AuAgTe4 [P2/c] by r2SCAN → lattice constant a 9.005 Å, lattice constant b 4.604 Å, lattice constant c 10.24 Å, density 7.684 g/cm³, mean distance to the nearest neighbour 2.710 Å, β of the conventional cell 123.9 °; vs lab value: b = 4.478 Å (X-ray structure refinement, on the paper's own axes), density = 8.16 g/cm³ (sylvanite, from specific gravity)